PBEsol gives RuCo3 in R-3m a V/N of 11 A^3/atom. PBE+U gives LaMn2O4 in C2/c a largest atomic spin magnetic moment of 4.540 μ_B. PBEsol gives iron palladium (FePd) in R-3m an enthalpy of formation of 0.0 eV atom⁻¹. PBEsol predicts that Li2PdO2 in Immm (-2.25% uniaxial strain along [010], other dimensions held) has a lowest optical-branch frequency at the BZ center (negative for an imaginary mode) of 216.6 cm^-1 and a mean electronic dielectric constant ε_∞ of 5.540. PBE gives SnCSi6 in P-42m (-0.5% biaxial strain in the (001) plane) a perpendicular strain ε_⊥ along the (001) normal of 0.437 %. PET-OMAD-S (machine-learned potential) gives HfZrN2 in P4/mmm (+3% biaxial strain in the (100) plane) a V/N of 12 A^3/atom. LDA gives copper aluminum diselenide (CuAlSe2) in Amm2 an electronic DOS in a window of about ±0.2 eV centered on the Fermi energy of 0.199 states/eV per atom and an average electron speed at the Fermi level of 8.487 10⁵ m/s. MACE-MPA-0 (machine-learned potential) predicts that Y3AlO6 in Cm has a bulk elastic modulus of 76 GPa. PBE gives pyrite-type palladium diantimonide an enthalpy of formation of -0.3 eV atom⁻¹. PBE gives MnFePtNi in Pmm2 (-1.5% biaxial strain in the (001) plane) an a of 2.687 angstrom, a lattice parameter b of 3.531 angstrom, a unit-cell parameter c of 5.477 angstrom, a volumetric mass density of 11.65 g/cc, a nearest-neighbor distance averaged over all atoms of 2.584 angstrom and a shortest Mn nearest-neighbour distance of 2.595 angstrom. rev-vdW-DF2 gives InScAsCl in R3m (at 4 GPa) a volumetric strain of -12.30 %. revPBE predicts that FeIr2Ni in P-6m2 has an electronic DOS in a window of about ±0.2 eV centered on the Fermi energy of 1.059 states/eV per atom, an average electron speed at the Fermi level of 3.272 10⁵ m/s, a near-E_F spin polarization of 36.32 % and a largest atomic spin magnetic moment of 1.924 μ_B. r2SCAN predicts that Hf2ZrTiO8 in Pmm2 (at 4.5 GPa) has a maximum distance from Ti to its first-shell neighbors of 1.965 angstrom and a volumetric strain of -2.393 %. PBEsol gives Co3Fe in P4/mmm (remark: not the ground state; doubtful: it includes the strain energy of another functional's geometry) an enthalpy of formation of 0.1 eV atom⁻¹. PBEsol predicts that SeMoO6 in P4/mmm (at 7.5 GPa) has an electronic DOS in a window of about ±0.2 eV centered on the Fermi energy of 0.383 states/eV per atom. PBE gives PdAg2 in Immm (at 3 GPa) a maximum distance from Ag to its first-shell neighbors of 2.879 angstrom and a volumetric strain of -2.443 %. HSE06 predicts that ruthenium diselenide (RuSe2) in P-3m1 has a calculated bandgap of 0.0 eV. In experiments on RuSe2 (Pa-3), the band gap is 0.76 eV (single crystal, optical absorption). HSE06@PBE predicts that CuAu-ordered AlGaAs2 has a calculated minimum direct energy gap of 2.016 eV. mBJ predicts that YGaO3 in C2/m has an effective mass of electrons of 0.51 m_e. r2SCAN+rVV10 gives VW2NbS8 in Pmm2 an electronic DOS in a window of about ±0.4 eV centered on the Fermi energy of 0.175 states/eV per atom and a near-E_F spin polarization of -33.16 %. LDA gives La2Co3Cu3 in Pmmm (+2.4% biaxial strain in the (001) plane, other dimensions held) a nearest-neighbor distance averaged over all atoms of 2.689 angstrom, a shortest Co nearest-neighbour distance of 2.654 angstrom and a maximum distance from Co to its first-shell neighbors of 2.997 angstrom. PBE gives K5AgSe3 in P-62m a V/N of 38 A^3/atom. LDA predicts that NbSi3C2Ge2 in P3m1 has an electronic DOS in a window of about ±0.2 eV centered on the Fermi energy of 0.373 states/eV per atom. vdW-DF-C09 predicts that AlBN2 in R3m has a V/N of 8 A^3/atom. PBE gives OsFe3B4 in Pm a total magnetic moment per atom of 0.6 Bohr magnetons per atom. PBEsol gives Pb5S2SeTe2 in R3m a V/N of 31 A^3/atom. PBEsol gives MgSnPbBr6 in P312 (at 8 GPa) a calculated bandgap of 1.4 eV. PBEsol gives CoPtSi4 in R-3m a V/N of 14 A^3/atom. HSE06@PBE gives SrTaNO2 in C2/m a calculated minimum direct energy gap of 2.564 eV. As measured, SrTaNO2 (tetragonal perovskite, I4/mcm) has a band gap of 2.1 eV (powder, diffuse reflectance). LDA gives In7As6Sb in I-4m2 a calculated bandgap of 0.0 eV. PBEsol predicts that MnFe in P4/mmm (-4.5% biaxial strain in the (100) plane, other dimensions held) (remark: doubtful) has an electronic DOS in a window of about ±0.2 eV centered on the Fermi energy of 1.341 states/eV per atom, an average electron speed at the Fermi level of 3.544 10⁵ m/s, an E(ε) − E(0) of 113.8 meV atom⁻¹ and a ⟨σ_∥⟩ (tension positive) of -44.86 GPa. revPBE gives VCo2NiSi2 in P21/m (-1% uniaxial strain along [001]) an electronic DOS in a window of about ±0.4 eV centered on the Fermi energy of 0.867 states/eV per atom.